First-principles data

Crystal	Space group	System	Functional	Atomic volume [Å³ per atom]	experiment
stannite-type CuZn2InSe4	-	-	HSE06+D3	22.9	-
SrMg8Zn3Te12	P1	-	r²SCAN+rVV10	33.2	-
HgCdTe2	R3m	-	r²SCAN+rVV10	34.7	-
BaAgBi	P63/mmc	-	r²SCAN+rVV10	32.7	volume 32.39 Å³/atom (diffraction)
ErMoN2	Pnma	-	r²SCAN	11.7	-
Hf36In18CN18	Cm	spin-paired calculation	r²SCAN	16.7	-
Ag2TeSe3	Cc	-	r²SCAN+rVV10	22.8	-
Ti7NbV16O32	I-42m	-	r²SCAN+U	11.1	-